Simulation summary

With MEAM (force field), we obtain for V5Pd (space group Cmmm) (remark: doubtful: it relaxed to a cell whose proportions differ from the given one's by over 8%) a V/N of 14.1 Å^3/atom.

Calculations on In6AlAs6P (space group R3m) with DFT-r2SCAN yield a V/N of 27.2 Å^3/atom.

Calculations on In$_{2}$AuPtTi$_{2}$ (space group P-6m2) with rSCAN yield a V/N of 17.9 Å^3/atom.

Calculations on cyclohexaselenium (elemental selenium) with r²SCAN+D3(BJ) yield a V/N of 27.4 Å^3/atom. Experiment gives Se (R-3) a volume of 27.51 Å³/atom (diffraction).

With SevenNet-0 (machine-learned potential), we obtain for Zn$_{2}$Mg$_{2}$TeS$_{3}$ (space group Cm) a V/N of 23.8 Å^3/atom.

Calculations on Ti2NAs (space group R3m) with MACE-MPA-0 (machine-learned potential) yield a V/N of 12.8 Å^3/atom.

With PET-OMat-S (machine-learned potential), we obtain for HgCu$_{2}$SiSTe$_{3}$ (space group Cm) a V/N of 26.3 Å^3/atom.

With PET-OMAD-S (machine-learned potential), we obtain for Y3SeS2 (space group P-3m1) a V/N of 21.2 Å^3/atom.

With DFT-r2SCAN, we obtain for Ag$_{2}$GeS$_{2}$Te (space group Imm2) a V/N of 25.3 Å^3/atom.

Calculations on HfRuIrSi2 (space group I-4m2) with DFT-PBEsol yield a V/N of 15.2 Å^3/atom.

Calculations on BiTe$_{2}$ (space group C2/m) with r²SCAN+D3(BJ) yield a V/N of 35.1 Å^3/atom.

With r²SCAN+SOC, we obtain for TiTaC (space group Cm) a V/N of 13.4 Å^3/atom.